Simulation summary

Formula; Symmetry; Case; Functional; Calculated min. direct gap [eV]; lab value
Pb2HfSnO6; Fm-3m; -; DFT-PBEsol; 2.502; -
ordered Hf0.2Zr0.8O2; I4/m; -; HSE06@PBE; 5.686; -
ordered Hf0.5Zr0.5SiO4; C2/m; -; DFT-r2SCAN; 3.236; -
ordered Sc0.4In0.2Al0.2Ga0.2N; Cm; -; DFT-PBE; 2.004; -
BaSrPdO3; Imm2; at 3 GPa; GLLB-SC; 1.587; -
Sn2Pb3SeTe4; Cm; -; HSE06@PBE; 0.481; -
xenotime YPO4; I41/amd; -; DFT-PBEsol; 6.045; optical gap = 8.55 eV (powder, 7 K, exciton peak in VUV luminescence excitation spectrum)
HfSn3O8; P-42m; at 4 GPa; DFT-PBEsol; 1.875; -